Simulation summary

crystal; symmetry; case; experiment; functional; volume [Å^3/atom]
zinc blende cadmium sulphide; -; biaxially strained by +3% in the (111) plane; unstrained CdS (F-43m): volume = 24.81 Å³/atom (diffraction); DFT-PBEsol; 25.6
BaCuAs; P6₃/mmc; -; -; DFT-PBEsol; 24.2
V₃Pd₆ZnCd₂; Cmmm; -; -; DFT-PBEsol; 14.6
LaSr₄; R3̄m; -; -; DFT-PBEsol; 46.6
D023 Pd₃In; -; -1% [001] uniaxial strain; -; r2SCAN+SOC; 16.0
Zr3SSe5; P3m1; +2% biaxial strain in the (0001) plane; -; DFT (LDA); 23.9
Ti₃AlC; Pm3̄m; -; -; DFT-r2SCAN; 14.5
V2Ga; I4/mmm; -; -; DFT (LDA); 13.0
NbAl₅; Cm; -; -; DFT-PBEsol; 16.2
WV₂Si₆; C222; -; -; DFT-r2SCAN; 12.8
InGa₂Al₃P₆; P4̄m2; P = 1.5 GPa; -; DFT-PBEsol; 20.7
MoVW₂; F4̄3m; -; -; DFT-PBEsol; 14.9